{"compound": "hcp Sc", "system": "-3% [0001] uniaxial strain", "method": "PET-OMAD-S (machine-learned potential)", "volume [Å³/atom]": 23.3, "experimental value": "unstrained Sc (P63/mmc): volume 24.81 Å³/atom (diffraction)"}
{"compound": "ScAu", "space_group": "Pm-3m", "method": "LDA", "volume [Å³/atom]": 18.3, "experimental value": "volume 19.14 Å³/atom (diffraction)"}
{"compound": "fcc H2Nb", "system": "+2.4% [001] uniaxial strain", "method": "r2SCAN", "volume [Å³/atom]": 7.9, "experimental value": "unstrained H2Nb (Fm-3m): volume 7.92 Å³/atom (diffraction)"}
{"compound": "ordered Mg0.5Hg0.5S", "space_group": "P-4m2", "method": "PBE+D3(BJ)", "volume [Å³/atom]": 24.4}
{"compound": "Al3N2P", "space_group": "P3m1", "method": "PBE", "volume [Å³/atom]": 13.5}
{"compound": "AuTa", "space_group": "P4/mmm", "method": "LDA", "volume [Å³/atom]": 16.7}
{"compound": "Sc2Si (scandium silicide)", "space_group": "P63/mmc", "method": "r2SCAN", "volume [Å³/atom]": 19.0}
{"compound": "CsCl-type RuSi", "space_group": "Pm-3m", "method": "PW91", "volume [Å³/atom]": 12.9}
{"compound": "cubic Mg2Sn", "system": "(001)-plane biaxial strain: +3%", "method": "PET-MAD-S 1.6 (machine-learned potential)", "volume [Å³/atom]": 26.7, "experimental value": "unstrained Mg2Sn (Fm-3m): volume 25.73 Å³/atom (diffraction)"}
{"compound": "α-Sn", "space_group": "Fd-3m", "system": "(111)-plane biaxial strain: -1.2%", "method": "SevenNet-l3i5 (machine-learned potential)", "volume [Å³/atom]": 36.5, "experimental value": "unstrained Sn (Fd-3m): volume 34.19 Å³/atom (diffraction)"}
{"compound": "TaAl", "space_group": "Pm-3m", "method": "PBE", "volume [Å³/atom]": 16.7}
{"compound": "Ga2PAs", "space_group": "P3m1", "method": "PET-OMAD-S (machine-learned potential)", "volume [Å³/atom]": 21.4}
{"compound": "TaNbRu2", "space_group": "P4/mmm", "method": "MACE-MPA-0 (machine-learned potential)", "volume [Å³/atom]": 16.2}
{"compound": "NaCaAs (sodium calcium arsenide)", "space_group": "P4/nmm", "method": "PBEsol", "volume [Å³/atom]": 29.6}
{"compound": "CdO (cadmium oxide)", "space_group": "Fm-3m", "system": "pressure: 4 GPa", "method": "PET-OMAD-S (machine-learned potential)", "volume [Å³/atom]": 12.6, "experimental value": "CdO (Fm-3m) at ambient pressure: volume 12.94 Å³/atom (diffraction)"}
{"compound": "alpha-CuGaO2", "method": "r2SCAN", "volume [Å³/atom]": 11.0, "experimental value": "volume 11.32 Å³/atom (diffraction)"}
{"compound": "beta-HgS", "space_group": "F-43m", "method": "PBEsol", "volume [Å³/atom]": 25.5, "experimental value": "volume 25.05 Å³/atom (diffraction)"}
{"compound": "VW", "space_group": "Pm-3m", "method": "PBEsol", "volume [Å³/atom]": 14.2}
{"compound": "CaCuO2 (calcium copper oxide)", "space_group": "P4/mmm", "method": "r2SCAN", "volume [Å³/atom]": 11.6}
{"compound": "altaite (PbTe)", "system": "pressure: 2 GPa", "method": "PBEsol", "volume [Å³/atom]": 32.1, "experimental value": "PbTe (Fm-3m) at ambient pressure: volume 33.90 Å³/atom (diffraction)"}
{"compound": "intermetallic NbMo2", "space_group": "I4/mmm", "method": "PET-MAD-S 1.6 (machine-learned potential)", "volume [Å³/atom]": 16.5}
{"compound": "tetragonal C2Ca", "method": "PET-OMAD-S+D3(BJ) (machine-learned potential)", "volume [Å³/atom]": 14.9, "experimental value": "C2Ca (P-1): volume 16.32 Å³/atom (diffraction)"}
{"compound": "VTaC2", "space_group": "P-6m2", "method": "PET-OMat-S (machine-learned potential)", "volume [Å³/atom]": 12.1}
{"compound": "intermetallic Ru2Cu", "space_group": "P-3m1", "method": "PBEsol", "volume [Å³/atom]": 13.0}